orthorhombic NaSiON (Pna21)
functional: DFT-r2SCAN
formation energy per atom: -1.84 eV/atom

RbFeO2 (P6322)
functional: r2SCAN+U
V/N: 17.2 A^3/atom
experiment: RbFeO2 (Pbca): volume 16.86 Å³/atom (298 K, diffraction)

hexagonal FeMoSi (P-62m)
functional: DFT-r2SCAN
site magnetic moment (max.): 2.31 μB
magnetization: 0.78 T
absolute value of the spin polarization at EF: 6 %
energy gain of the FM state over the most stable alternative spin configuration: 4.6 meV per magnetic atom

monoclinic In2Ge3Sb2 (Pc)
functional: r2SCAN+rVV10
total magnetic moment per atom: 0.00 μB per atom

orthorhombic vanadium(IV) oxide (VO2) (Cmcm)
functional: r2SCAN+U
crystallographic density Dx: 3.86 g/cm³
decomposition energy ΔEd (compound minus competing phases): 25 meV per atom
experiment: VO2 (P21/c): density 4.65 g/cm³ (specific gravity)

rhombohedral magnesium telluride (MgTe) (R3m)
functional: DFT-HSE06
computed Eg (direct): 2.32 eV
experiment: MgTe (zincblende, F-43m): band gap 3.4 eV (direct, low temperature)

orthorhombic molybdenum triselenide (MoSe3) (Immm)
functional: r2SCAN+rVV10
V/N: 30.6 A^3/atom

cubic Al8Ga6ZnIrSc16 (Fm-3m)
functional: DFT-PBEsol
formation energy per atom: -0.55 eV/atom

RbTiTe2 (R-3m)
functional: r2SCAN+rVV10
V/N: 31.2 A^3/atom

monoclinic Ni3Fe3Sb4 (C2/m)
functional: r2SCAN+rVV10
V/N: 16.0 A^3/atom

orthorhombic Al2Co10Y (Immm)
functional: DFT-r2SCAN
incompressibility: 159 GPa

SrZr(BO3)2 (R-3)
functional: DFT-r2SCAN
crystallographic density Dx: 4.02 g/cm³
decomposition energy ΔEd (compound minus competing phases): -3 meV per atom
energy of cohesion: 6.86 eV/atom

orthorhombic CuInO5As (Pnnm)
functional: r2SCAN+rVV10
total magnetic moment per atom: 0.00 μB per atom

hexagonal NaBe3AlC2H2 (P63mc)
functional: DFT-r2SCAN
V/N: 9.2 A^3/atom

orthorhombic Ni3VP3 (Pnma)
functional: r2SCAN+rVV10
formation energy per atom: -0.60 eV/atom

monoclinic RuZnAg2O4 (C2/m)
functional: DFT-r2SCAN
remark: the magnetic order is undecided
site magnetic moment (max.): 0.51 μB
magnetization: 0.00 T
energy gain of the FM state over the most stable alternative spin configuration: -1 meV per magnetic atom